Computed values

YCo4Sn2Ge4 [I-42m], (100) surface, 9.8 Å film / HSE12s / workfunction 4.47 eV
Mg6S5Se [C2/m], (010) surface plane, 11.1 Å slab / r2SCAN meta-GGA / computed Eg^dir 2.291 eV
tetragonal platinum(II) sulfide, Lu_Pt, 1 out of 16 / r2SCAN meta-GGA / lattice parameter a 3.517 Å / lattice parameter c 6.170 Å / mean distance between the dopant and its 4 nearest neighbours 2.603 Å / ΔV/V (per-atom volumes) 2.207 %
ZnAl2GeN4 [I-42m] / DD-PBE0+SOC / computed widest gap in the density of states around EF 4.571 eV / computed gap between the highest occupied and lowest unoccupied levels 4.571 eV
CrTi3TaC5 [R3m], W_Cr, 1 out of 4 / r2SCAN meta-GGA / density of states N(E) averaged over approximately EF ± 0.4 eV 0.264 states/eV per atom / spin polarization around the Fermi energy 16.82 % / net spin magnetisation per cell 6.579 μB / maximum local spin moment 2.286 μB
Ta4Nb3VC8 [P2/m], neutral V-on-Nb antisite (site 1 of 2), 32-atom cell, from the pure elements / GGA-PBEsol / formation energy 0.52 eV
WCr5 [C2/m], (100) surface plane, 8.6 Å slab / AM05 / workfunction 3.87 eV
Ac2FeN3 [Immm], P_N (next to 2 Fe), 1 out of 18 / M08-HX (remark: doubtful: the moment doesn't fit the electron count, so bands are partly filled on this k-mesh) / computed widest gap in the density of states around EF 1.411 eV / computed gap between the highest occupied and lowest unoccupied levels 0.000 eV / net spin magnetisation per cell 1 μB / maximum local spin moment 3.660 μB
antifluorite magnesium germanide [Fm-3m], (110) surface plane, 11.2 Å slab / PET-MAD-S 1.6+D3(BJ) (machine-learned potential) / surface formation energy 1.11 J/m²
Cs2PbCd2Se4 [C2/m] / HSE06 hybrid DFT / calculated density 5.550 g/cm³ / average nearest-neighbor distance ⟨dNN⟩ 2.922 Å / lattice parameter a 16.86 Å / lattice parameter b 4.462 Å / lattice parameter c 8.509 Å / angle between the a and c axes of the conventional cell 108.7 °
platinum disulfide [Pbca], 2D sheet, layer count 3 / DFT-LDA / computed Eg^dir 1.516 eV
Mg4Sc3Ag [P4/mmm], (110) surface plane, 9.8 Å slab / HSE06 hybrid DFT / workfunction 3.81 eV
MgCdSSe [P3m1], (11-20) surface, 10.4 Å film / mBEEF (remark: doubtful: it includes the strain energy of another functional's geometry) / surface formation energy 0.43 J/m²
Ag3Au5Ga6 [Amm2] / r2SCAN meta-GGA (remark: doubtful: the cell and its end members may not have kept one structure) / enthalpy of mixing ΔH_mix from the I4mm end members Ag4Ga3 and Au4Ga3 -44.23 meV/atom
Ti2ZnN MAX phase, Hf_Ti, 1 out of 16 / GGA-PBEsol / density of states N(E) averaged over approximately EF ± 0.4 eV 0.537 states/eV per atom
Pt5Zn4Ga [P4/mmm], (110) surface plane, 8.0 Å slab / rev-vdW-DF2 (remark: doubtful) / density of states N(E) averaged over approximately EF ± 0.2 eV 0.398 states/eV per atom
Ti5IrGa2 [I4/mmm], (100) surface plane, 11.3 Å slab / MS1 / computed band-gap energy 0.00 eV
Sc3CoCu2 [Cmmm], (010) surface plane, 20.2 Å slab / HSE12s (remark: doubtful: it includes the strain energy of another functional's geometry) / surface formation energy 1.28 J/m²
Sr2NiCu3Si2 [P3m1], neutral Si-on-Cu antisite (site 2 of 3), 32-atom cell, from the pure elements / r2SCAN meta-GGA / formation energy -0.30 eV
orthorhombic copper germanate / HSE06+D3(BJ) (remark: not the ground state) / computed widest gap in the density of states around EF 3.392 eV / computed gap between the highest occupied and lowest unoccupied levels 3.392 eV / maximum local spin moment 0.751 μB; vs measured: optical gap 3.5 eV (roughly, at an unstated temperature, from the absorption edge)
Nb5Fe [P4/mmm] / PET-OMat-S (machine-learned potential) / volume per atom 17.1 A^3/atom
Bi3Sb3S4Te5 [P1] / rVV10 / harmonic average of the effective mass of holes over crystal directions 0.331 m0
KTe3O6F [R-3], neutral K vacancy, 44-atom cell, from the pure elements / SevenNet-l3i5 (machine-learned potential) / formation energy 3.60 eV
Nb2WMoSe8 [P1], Vac_Se^0 (site 7 of 8), 24-atom simulation cell, with respect to the elemental phases / optB88-vdW (remark: doubtful: it includes the strain energy of another functional's geometry) / formation energy 2.43 eV
TaNb7N5 [Amm2], Vac_Nb^0 (site 2 of 4), 26-atom simulation cell / r2SCAN meta-GGA / mean radial displacement of the defect's first coordination shell (positive outward) 0.011 Å / maximum atomic displacement in the host lattice 0.080 Å
Zr5Pt3 [P-4m2] / GGA-PBEsol / density of states N(E) averaged over approximately EF ± 0.4 eV 0.794 states/eV per atom
FeIr2 [P-3m1] / MACE-MPA-0 (machine-learned potential) / E_f -0.02 eV atom⁻¹
orthorhombic antiperovskite Ba3SiO, (001) surface plane, 14.8 Å slab / SG4 / E_vac − E_CBM 1.29 eV
Sc6Al2O [Fm-3m], Se_O, 1 out of 4 / HSE06 hybrid DFT / density of states N(E) averaged over approximately EF ± 0.4 eV 0.807 states/eV per atom
HfTiSe4 [C2/m] / r²SCAN+rVV10 (remark: doubtful: the gap is so narrow that the bands may be crossed or inverted) / computed band-gap energy 0.06 eV
HgZn2Se2Te [P3m1], Fe_Zn (next to 4 Se), 1 out of 8 / DFT-LDA (remark: doubtful: the moment doesn't fit the electron count, so bands are partly filled on this k-mesh) / net spin magnetisation per cell 4.111 μB / maximum local spin moment 3.507 μB
Ca3InO [Pm-3m] / HSE12s / density of states N(E) averaged over approximately EF ± 0.4 eV 0.397 states/eV per atom